{"compound": "Pb3SSe2", "space_group": "C2/m", "method": "r2SCAN meta-GGA", "formation energy [eV/atom]": -0.68}
{"compound": "SrLaFe2O6", "space_group": "Fm-3m", "method": "SevenNet-l3i5 (machine-learned potential)", "volume [Å³/atom]": 12.1}
{"compound": "RbAsTe2", "space_group": "R3m", "method": "DFT (PBEsol)", "remark": "doubtful", "mean lattice thermal conductivity at 300 K [W/(m K)]": 1.459, "lattice thermal conductivity across the c axis at 300 K [W/(m K)]": 1.640, "lattice thermal conductivity along the c axis at 300 K [W/(m K)]": 1.098, "mean lattice thermal conductivity at 300 K with a single isotope of each element [W/(m K)]": 1.464}
{"compound": "LiAgSe", "space_group": "F-43m", "method": "PBEsol on HSE06 bands + spin-orbit coupling", "electron mobility at 300 K (mean over directions) [cm²/(V s)]": 445.0, "hole mobility at 300 K (mean over directions) [cm²/(V s)]": 46.81}
{"compound": "RbKCaH4", "space_group": "I4mm", "system": "+1.8% shear strain between [001] and [100]", "method": "HSE06 hybrid DFT", "calculated band gap [eV]": 4.46}
{"compound": "Ti4ZnInO2", "space_group": "P-6m2", "system": "-2.4% biaxial strain in the (10-10) plane", "method": "DFT (PBEsol)", "density of states within about 0.2 eV of the Fermi level [states/eV per atom]": 0.638, "energy relative to the unstrained cell [meV/atom]": 12.78, "mean in-plane stress, positive in tension [GPa]": -6.612}
{"compound": "wurtzite indium(III) arsenide", "method": "r2SCAN meta-GGA", "elastic constant C44 [GPa]": 23.43, "Poisson's ratio (Hill average)": 0.289, "Vickers hardness (empirical estimate) [GPa]": 4.284, "longitudinal speed of sound in a polycrystal [km/s]": 4.157, "transverse speed of sound in a polycrystal [km/s]": 2.266, "elastic Debye temperature [K]": 246.3, "measured": "InAs (F-43m): Poisson's ratio 0.3, microindentation hardness 380 kgf/mm², longitudinal speed of sound 4.28 km/s, transverse speed of sound 2.35 km/s; InAs (sphalerite, F-43m): Debye temperature 249 K"}
{"compound": "Be3HgTe4", "space_group": "P-43m", "system": "-1.5% (110) biaxial strain", "method": "DFT (PBEsol)", "remark": "doubtful", "mean electronic relative permittivity": 9.418, "long-wavelength refractive index (mean over directions)": 3.069}
{"compound": "Y2FeZnC", "space_group": "P4/mmm", "system": "+3.6% strain along the [110] axis, no transverse cell relaxation", "method": "HSE06 hybrid DFT", "lowest optical phonon at the zone centre (negative if imaginary) [cm⁻¹]": 55.59}
{"compound": "Ba2SnS3", "space_group": "P-3m1", "method": "PET-OMAD-S (machine-learned potential)", "bulk modulus [GPa]": 50}
{"compound": "CaCu", "space_group": "Cmcm", "system": "with the lattice vectors of SrCu", "method": "HSE06 hybrid DFT", "lowest optical phonon at the zone centre (negative if imaginary) [cm⁻¹]": 91.05}
{"compound": "Hg2MnZnS2Se2", "space_group": "P1", "method": "M06-SX", "calculated band gap [eV]": 1.54}
{"compound": "V3Al", "space_group": "Pm-3n", "method": "vdW-DF-C09", "remark": "doubtful", "formation energy [eV/atom]": -0.11}
{"compound": "MgZnGeS4", "space_group": "I-4", "method": "DFT (PBEsol)", "bulk modulus [GPa]": 40}
{"compound": "CuGeF6", "space_group": "P-1", "method": "GW (G0W0@r2SCAN)", "calculated band gap [eV]": 5.62}
{"compound": "beryllia", "space_group": "P4_2/mnm", "method": "DFT (PBEsol)", "lowest optical phonon at the zone centre (negative if imaginary) [cm⁻¹]": 180.3, "mean electronic relative permittivity": 3.049, "long-wavelength refractive index (mean over directions)": 1.746, "birefringence (extraordinary less ordinary index)": -0.015, "measured": "BeO (alpha, P63mc): electronic permittivity 3 (300 K, approximate); BeO (bromellite, P63mc): size of the birefringence 0.015 (at 589 nm); BeO (hexagonal, P63mc): refractive index 1.72 (at 589 nm)"}
{"compound": "scandium(III) selenide", "space_group": "C2/m", "method": "r2SCAN meta-GGA", "remark": "doubtful", "mean electron effective mass [m_e]": 0.42}
{"compound": "MgCuF4", "space_group": "P21/c", "method": "AM05+SOC", "largest spin moment on one atom [μB]": 0.715, "largest orbital moment on one atom, in size [μB]": 0.085}
{"compound": "NbAl7", "space_group": "P2/m", "method": "PET-OMAD-S (machine-learned potential)", "remark": "without LO-TO splitting", "highest zone-center phonon frequency [cm-1]": 346}
{"compound": "Ba2SrSO6", "space_group": "Fm-3m", "method": "r2SCAN+D3(BJ)-ATM", "mean electron effective mass [m_e]": 0.52}
{"compound": "BeZnI2Br2", "space_group": "C2", "method": "PBEsol+D3(BJ)", "remark": "doubtful: it includes the strain energy of another functional's geometry", "formation energy [eV/atom]": -0.99}
{"compound": "ordered BeCl1.5I0.5", "space_group": "Cm", "method": "DFT-LDA", "volume [Å³/atom]": 24.1}
{"compound": "VFe4AlSi2", "space_group": "R-3m", "system": "-0.75% (10-10) biaxial strain", "method": "r2SCAN+rVV10", "volume [Å³/atom]": 10.5}
{"compound": "Ti4MoCo5", "space_group": "P4/mmm", "method": "SevenNet-0 (machine-learned potential)", "lowest optical phonon at the zone centre (negative if imaginary) [cm⁻¹]": 16.54}
{"compound": "Hf3SnC", "space_group": "Pm-3m", "method": "MS0", "volume [Å³/atom]": 17.9}
{"compound": "PdCuZn", "space_group": "I4mm", "method": "HSE06 hybrid DFT", "remark": "doubtful: it relaxed to a cell whose proportions differ from the given one's by over 8%", "lowest optical phonon at the zone centre (negative if imaginary) [cm⁻¹]": 166.4}
{"compound": "Hf6Mo2WPd3", "space_group": "Cmmm", "method": "vdW-DF3-opt2", "formation energy [eV/atom]": -0.44}
{"compound": "ZrNi5", "space_group": "Cmmm", "method": "DFT (PBEsol)", "formation energy [eV/atom]": -0.27, "measured": "ZrNi5 (F-43m): formation enthalpy -209.9 kJ/mol (powder, calorimetry)"}
{"compound": "Sr2PtH4", "space_group": "I4/mmm", "method": "N12-SX", "calculated smallest direct gap [eV]": 1.667, "hole mass (harmonic mean over directions) [m_e]": 0.434}
{"compound": "BaSr3Cu4Sb4", "space_group": "C2/m", "method": "BLYP", "volume [Å³/atom]": 29.1}
{"compound": "ScNbMoGa", "space_group": "P4mm", "system": "-0.5% biaxial strain in the (110) plane", "method": "r2SCAN meta-GGA", "density of states within about 0.2 eV of the Fermi level [states/eV per atom]": 0.649, "mean Fermi velocity [10⁵ m/s]": 3.369, "energy relative to the unstrained cell [meV/atom]": 0.553, "mean in-plane stress, positive in tension [GPa]": -1.014}
{"compound": "SrCaHgF6", "space_group": "Imm2", "method": "r2SCAN meta-GGA", "static dielectric constant": 8.4}